Computed values

DFT-LDA predicts that Al2SnS (I-42d) has a cell volume per atom of 23.8 Å³/atom.
optB88-vdW gives Mo2CrS2Se4 (P3m1) (remark: not the ground state; doubtful) a cell volume per atom of 20.0 Å³/atom.
vdW-DF gives Cs2SnHgBr6 (R-3) (+1.2% (0001) biaxial strain) a cell volume per atom of 38.7 Å³/atom.
DFT (PBEsol) gives Cd6Te5Se (Cm) (+1.5% biaxial strain in the (010) plane) a cell volume per atom of 33.6 Å³/atom.
HSE06 hybrid DFT gives CsHO (Cmc2_1) (+1.5% (001) biaxial strain) a cell volume per atom of 19.7 Å³/atom.
r2SCAN meta-GGA predicts that AgLiHgSiTe4 (I-4) has a cell volume per atom of 31.0 Å³/atom.
r²SCAN+D3(BJ) gives Sb2Se2Te (R3m) a cell volume per atom of 28.8 Å³/atom. Experimentally, Sb2Se2Te (R3m) has a volume of 28.79 Å³/atom (diffraction).
r2SCAN meta-GGA predicts that LaTaSe4 (Cmc2_1) has a cell volume per atom of 26.6 Å³/atom.
DFT (PBEsol) predicts that Pd2Au8InSn (P-1) has a cell volume per atom of 17.2 Å³/atom.
rVV10 gives AuPS2 (Pm) a cell volume per atom of 22.8 Å³/atom.
DFT (PBEsol) gives Ag2Al (C2/m) a cell volume per atom of 16.2 Å³/atom.
EAM (force field) gives CoPt2Ni (P-1) a cell volume per atom of 12.8 Å³/atom.
PET-OMat-S (machine-learned potential) predicts that AgAu4Sn (F-43m) has a cell volume per atom of 20.3 Å³/atom.
SG4 predicts that SrPtCuZn (R3m) has a cell volume per atom of 21.1 Å³/atom.
PET-OMat-S (machine-learned potential) predicts that ordered In0.5Ga0.5As0.25P0.75 (Pmm2) has a cell volume per atom of 24.3 Å³/atom.
DFT (PBEsol) predicts that SrAgO2 (P4/mmm) has a cell volume per atom of 14.5 Å³/atom.
HSE06 hybrid DFT predicts that MgZn3Te4 (P3m1) has a cell volume per atom of 30.2 Å³/atom.
HSE06 hybrid DFT predicts that HfMoNi6 (P-6m2) has a cell volume per atom of 12.0 Å³/atom.
GFN1-xTB (tight binding) predicts that Ga4N3As (Pmm2) has a cell volume per atom of 15.2 Å³/atom.
HSE06 hybrid DFT predicts that SrPdGe3 (I4mm) (at 5 GPa) has a cell volume per atom of 19.5 Å³/atom.
MACE-MPA-0 (machine-learned potential) predicts that alpha-vanadium pentoxide (Pmmn) (+1% (001) biaxial strain) (remark: doubtful: it relaxed to a cell whose proportions differ from the given one's by over 8%) has a cell volume per atom of 14.4 Å³/atom. In experiments on unstrained V2O5 (Pmmn), the volume is 12.65 Å³/atom (diffraction).
r²SCAN+SOC gives Ta3W3N4 (P4mm) a cell volume per atom of 11.6 Å³/atom.
DFT-LDA predicts that Ba4Hf3SnO12 (P4/mmm) has a cell volume per atom of 13.9 Å³/atom.
r2SCAN meta-GGA predicts that Ta5W (P-3m1) (at 8 GPa) has a cell volume per atom of 17.0 Å³/atom.